Calculated properties

DFT (r2SCAN) gives Zr2Ir2SnTe in P-4m2, #115 a volume of 21 Å³/atom. DFT (r2SCAN) predicts that NaPt2Cu3 in Cmmm, #65 has a volume of 16 Å³/atom. DFT (r2SCAN) gives BaGa4O7 in P-31c, #163 a volume of 13 Å³/atom. DFT (r2SCAN) gives Ba6Mg11F34 in P-1, #2 a volume of 13 Å³/atom. Experiment gives it a volume of 13.25 Å³/atom (diffraction). r2SCAN+U predicts that Zn2Fe3RhO8 in P4332, #212 has a volume of 11 Å³/atom. HSE06+D3 predicts that Rb3Mg2ZnAs3 in Cmme has a volume of 26 Å³/atom. DFT (r2SCAN) predicts that zinc-blende MgTe has a volume of 34 Å³/atom. In experiments on MgTe (P63mc), the volume is 32.42 Å³/atom (diffraction). DFT (PBEsol) gives WOsIr2 in P2/m a volume of 14 Å³/atom.